* Ta3Ge4Si2 (#5): GGA-PBEsol cell length a 4.881 angstrom, lattice constant b 8.472 angstrom, lattice parameter c 6.681 angstrom, mass density 10.69 g/cm³, mean nearest-neighbour (NN) spacing 2.614 angstrom, β (conventional cell) 90.08 deg
* Ru2Al3 (#139): GGA-PBEsol cell length a 3.073 angstrom, lattice parameter c 14.25 angstrom
* Mo2SSe2Te (#156): r2SCAN+D3(BJ) cell length a 3.324 angstrom, lattice parameter c 13.09 angstrom
* orthorhombic germanium(II) sulfide (#62): rev-vdW-DF2 cell length a 10.56 angstrom, lattice constant b 3.687 angstrom, lattice parameter c 4.266 angstrom, mass density 4.188 g/cm³, mean nearest-neighbour (NN) spacing 2.460 angstrom, mean layer spacing 5.279 angstrom; vs experiment: a = 10.44, b = 3.65, c = 4.3 Å (diffraction, on the paper's own axes), density 4.24 g/cm³ (orthorhombic, single crystal, calculated from X-ray cell)